{"compound": "tetragonal lanthanum rhodium silicide (LaRh2Si2)", "space_group": "I4/mmm, tetragonal", "method": "r²SCAN", "magnetic moment per atom [μ_B/atom]": 0.00}
{"compound": "monoclinic strontium zinc tungsten oxide (Sr2ZnWO6)", "space_group": "P2_1/c, monoclinic", "method": "PBE0", "atomic volume [Å3/atom]": 12.5, "lab value": "volume = 12.52 Å³/atom (diffraction)"}
{"compound": "orthorhombic magnesium palladium oxide (Mg2PdO4)", "space_group": "Imma, orthorhombic", "method": "r²SCAN", "high-frequency dielectric constant ε∞ (r2SCAN)": 4.92}
{"compound": "3R-NbS2", "method": "HSE06", "calculated band gap Eg [eV]": 0.59, "lab value": "NbS2 (P63/mmc): band gap = 0 eV (a metal, no gap)"}
{"compound": "orthorhombic K3HI2", "space_group": "Pnma, orthorhombic", "method": "r²SCAN+rVV10", "magnetic moment per atom [μ_B/atom]": 0.00}
{"compound": "hexagonal CuPo", "space_group": "P6_3mc, hexagonal", "method": "r²SCAN+rVV10", "magnetic moment per atom [μ_B/atom]": 0.00}
{"compound": "orthorhombic barium tantalum oxide (Ba5Ta6O18)", "space_group": "Pmmm, orthorhombic", "method": "r²SCAN", "bulk modulus K [GPa]": 200}
{"compound": "orthorhombic nickel molybdenum oxide (Ni2Mo3O12)", "space_group": "Pbcn, orthorhombic", "method": "r²SCAN+U", "calculated band gap Eg [eV]": 0.82}
{"compound": "Rh6Pt26C", "space_group": "Pm-3m", "method": "r²SCAN", "formation energy per atom [eV per atom]": 0.00}
{"compound": "TlCu(SO4)(OH)", "space_group": "P21/m", "method": "r²SCAN+U+rVV10", "atomic volume [Å3/atom]": 12.5, "lab value": "volume = 12.96 Å³/atom (diffraction)"}
{"compound": "rhombohedral Ac3CsSb2Te2", "space_group": "R-3m, rhombohedral", "method": "the study of doping limits (r²SCAN+rVV10, against HSE06's band edges)", "VBM-referenced Fermi energy at the hole-doping limit [eV]": 0.35, "n-type dopability limit below the conduction-band minimum (CBM) [eV]": -0.83}
{"compound": "orthorhombic La-Ni-Ga compound LaNiGa7", "space_group": "Cmcm, orthorhombic", "system": "(100) face, spin-unpolarized", "method": "r²SCAN", "E_surf [J/m^2]": 0.79}
{"compound": "monoclinic lutetium hafnium tantalum oxide (Lu2Hf3Ta2O14)", "space_group": "C2/m, monoclinic", "method": "r²SCAN", "mass per unit volume [g/cc]": 8.90, "decomposition energy (negative if stable) [meV atom⁻¹]": 196, "cohesive energy Ec [eV per atom]": 7.41}
{"compound": "HgSc2F6", "space_group": "Fd-3m", "system": "interstitial H", "method": "the study of a defect (r²SCAN+rVV10, against HSE06's band edges)", "ΔEf of the defect at midgap under optimal growth conditions for its formation [eV]": 1.81}
{"compound": "trigonal aluminum oxide (Al23O7)", "space_group": "P3m1, trigonal", "method": "r²SCAN+rVV10", "weighted surface energy γ̄ (Wulff shape) [J/m^2]": 0.75, "Wulff area fraction of the main facet family [%]": 63, "flatness of the Wulff construction": 3.2, "elongation of the Wulff shape": 1, "degree of sphericity of the equilibrium crystal habit": 0.71, "energy of formation for a particle 5 nanometres in size [eV per atom]": -1.111}
{"compound": "tetragonal AlCuGe2P4", "space_group": "I-4, tetragonal", "method": "r²SCAN", "atomic volume [Å3/atom]": 19.4}
{"compound": "orthorhombic Fe-Ni-Rh compound FeNi2Rh3", "space_group": "Cmmm, orthorhombic", "system": "interstitial hydrogen", "method": "r²SCAN", "remark": "in a cell of 12 atoms", "Eb of one added H atom [eV]": 0.06, "relaxation volume of one H interstitial [Å3]": 2.6}
{"compound": "hexagonal actinium silicide (AcSi2)", "space_group": "P6/mmm, hexagonal", "system": "(11-22) face", "method": "PBEsol", "E_surf [J/m^2]": 0.85}
{"compound": "orthorhombic yttrium platinum gallium hydride (Y9Pt6Ga27H)", "space_group": "Imm2, orthorhombic", "system": "spin-unpolarized", "method": "r²SCAN", "calculated band gap Eg [eV]": 0.00}
{"compound": "HoCoC", "space_group": "P42/mmc", "system": "(101) surface", "method": "PET-MAD, on structures that it relaxed and DFT didn't", "remark": "on (101), C next to Ho, H to Co and Ho", "machine-learned force field (MLFF) energy of side-by-side CH4 dissociation products at MLFF-optimized geometries [eV]": 0.03}
{"compound": "LiMg4RhF12", "space_group": "I41md", "method": "r²SCAN", "atomic volume [Å3/atom]": 11.0}
{"compound": "triclinic Lu8Si4O21", "space_group": "P1, triclinic", "method": "r²SCAN", "modulus of rigidity (G) [GPa]": 63, "elastic modulus [GPa]": 157}
{"compound": "rhombohedral Sc4KSbAs2Te2", "space_group": "R-3m, rhombohedral", "method": "r²SCAN", "specific surface energy of the easiest face in its most favourable termination [J/m^2]": 0.52, "electron work function for the energetically most favorable surface orientation and termination [eV]": 1.32}
{"compound": "monoclinic Nb7SeS", "space_group": "C2/m, monoclinic", "method": "r²SCAN", "bulk modulus K [GPa]": 132}